Simulation summary

DFT (PBEsol) predicts that rock-salt SrS (space group Fm-3m) (+1% uniaxial strain along [001]) has a theoretical minimum direct energy gap of 2.772 eV. When unstrained SrS (NaCl type, Fm-3m) is measured, the smallest direct gap is 4.83 eV (single crystal, 2 K, direct gap at X point).
optB88-vdW predicts that beta-Ga2O3 (space group C2/m) has a theoretical minimum direct energy gap of 2.236 eV. Experimentally, it has a smallest direct gap of 4.9 eV (β, ARPES).
DFT (r2SCAN) gives zinc-blende BP (space group F-43m) (+2.4% biaxial strain in the (001) plane) a theoretical minimum direct energy gap of 3.177 eV. Measurements on BP (F-43m) find a smallest direct gap of 4.25 eV (film, photo- and electroreflectance).
DFT (PBE) gives rock-salt calcium telluride (space group Fm-3m) (at 1 GPa) a theoretical minimum direct energy gap of 2.523 eV.
DFT (PBEsol) predicts that GaBNP (space group P3m1) (under biaxial strain of +1.2% in the (0001) plane) has a theoretical minimum direct energy gap of 0.394 eV.
DFT (PBEsol) gives MgGeN2 (magnesium germanium nitride) (space group R-3m) (+1.6% strain along [0001], no Poisson relaxation) a theoretical minimum direct energy gap of 2.714 eV. Measurements on MgGeN2 (Pna21) find a band gap of 4.28 eV (film, optical transmittance).
DFT (PBEsol) gives BeZn2S2Se (space group P3m1) (under biaxial strain of +3% in the (0001) plane) a theoretical minimum direct energy gap of 1.889 eV.
revTPSS predicts that ordered CdS0.5Se0.5 (space group P-4m2) has a theoretical minimum direct energy gap of 0.913 eV.
GW (G0W0@PBEsol) predicts that ordered In0.5Al0.5P (space group P-4m2) (under biaxial strain of +2.4% in the (100) plane) has a theoretical minimum direct energy gap of 1.972 eV. In experiments on In0.5Al0.5P (alloy, F-43m), the smallest direct gap is 2.61 eV (film, 6e+17 carriers per cm³, p-type cladding layer in laser structure, photoreflectance).
hybrid DFT (HSE06) predicts that zinc-blende aluminum arsenide (space group F-43m) (under uniaxial strain of -1.2% in the [110] direction) has a theoretical minimum direct energy gap of 2.816 eV. When unstrained AlAs (zincblende, F-43m) is measured, the smallest direct gap is 3.1 eV (low temperature).
HSE06@PBE gives AlBAs2 (space group P-4m2) (under biaxial strain of +1% in the (001) plane) a theoretical minimum direct energy gap of 1.371 eV.
GW (G0W0@PBE) gives zinc-blende beryllium sulphide (under uniaxial strain of +3% in the [111] direction) a theoretical minimum direct energy gap of 6.671 eV.
hybrid DFT (HSE06) gives rutile germania (under biaxial strain of -2.4% in the (001) plane) a theoretical minimum direct energy gap of 3.854 eV. In the lab, unstrained GeO2 (rutile, P42/mnm) shows a band gap of 4.6 eV (single crystal, spectroscopic ellipsometry).
rSCAN predicts that cubic magnesium silicide (under biaxial strain of -2.25% in the (001) plane) has a theoretical minimum direct energy gap of 2.438 eV. Experimentally, unstrained Mg2Si (fluorite, Fm-3m) has a smallest direct gap of 2.1 eV (Γ15 to Γ1 transition, from optical spectra).
revPBE predicts that sphalerite zinc telluride has a theoretical minimum direct energy gap of 1.410 eV. As measured, it has a band gap of 2.26 eV (bulk).
DFT-LDA gives Ga2AlN3 (space group P3m1) (+1% biaxial strain in the (0001) plane) a theoretical minimum direct energy gap of 2.270 eV. As measured, Ga2AlN3 (alloy, P63mc) has a band gap of 4.09 eV (film, photoluminescence peak).
GW (G0W0@PBE) predicts that α-magnesium hydride (under uniaxial strain of +0.5% in the [110] direction) has a theoretical minimum direct energy gap of 6.694 eV.
GW (G0W0@PBE) gives rock-salt sodium iodide (at 1 GPa) a theoretical minimum direct energy gap of 5.760 eV. In experiments on NaI (Fm-3m) at ambient pressure, the band gap is 5.96 eV (from Wannier series limit, n=1 and 2 lines, optical exciton series).
HSE06@PBE predicts that BN (boron nitride) (space group P-6m2) (under biaxial strain of -2% in the (0001) plane) has a theoretical minimum direct energy gap of 6.007 eV. Experiment gives BN (hexagonal layered, P63/mmc) a smallest direct gap of 6.36 eV (film, 300 K, photocurrent excitation spectroscopy).
HSE06@PBE gives zinc-blende ZnS (space group F-43m) (+3% biaxial strain in the (001) plane) a theoretical minimum direct energy gap of 3.125 eV. In the lab, unstrained ZnS (sphalerite, F-43m) shows a band gap of 3.6 eV.
GW (G0W0@PBE) gives cubic rubidium sulphide (under biaxial strain of +1.6% in the (001) plane) a theoretical minimum direct energy gap of 3.963 eV.
DFT (r2SCAN) gives rock-salt cesium bromide a theoretical minimum direct energy gap of 4.886 eV. When CsBr (Pm-3m) is measured, the band gap is 7.18 eV.
DFT (r2SCAN) predicts that Sr2ZnP2 (space group I4/mmm) has a theoretical minimum direct energy gap of 1.288 eV.
DFT (PBE) gives double perovskite barium magnesium tungstate a theoretical minimum direct energy gap of 2.930 eV.
DFT (PBE) gives GaBAs2 (space group P-4m2) (under biaxial strain of -1% in the (001) plane) a theoretical minimum direct energy gap of 0.669 eV.
HSE06@PBE predicts that beta-Y2Si2O7 (space group C2/m) has a theoretical minimum direct energy gap of 6.692 eV.
DFT (PBEsol) predicts that ordered CdS0.5Te0.5 (space group P-4m2) (under biaxial strain of -0.75% in the (001) plane) has a theoretical minimum direct energy gap of 0.376 eV.
HSE06@PBE gives antifluorite sodium selenide (at 2 GPa) a theoretical minimum direct energy gap of 3.184 eV.
DFT (PBEsol) gives fluorite-type barium fluoride (under uniaxial strain of -1.2% in the [001] direction) a theoretical minimum direct energy gap of 6.804 eV. Experiment gives unstrained BaF2 (fluorite, Fm-3m) a smallest direct gap of 11.0 eV (single crystal, Γ15-Γ1 interband transition, above exciton peak, reflection spectra).
PBE0@PBE gives NaTlO2 (space group R-3m) a theoretical minimum direct energy gap of 2.554 eV.
DFT (PBE) predicts that ordered Cd0.5Zn0.5Se (space group P-4m2) has a theoretical minimum direct energy gap of 0.784 eV. Experimentally, Cd0.5Zn0.5Se (alloy, F-43m) has a band gap of 2.1 eV (experimental value quoted from Adachi's 2009 compilation).
DFT (PBEsol) predicts that 3R-InCuO2 has a theoretical minimum direct energy gap of 0.781 eV.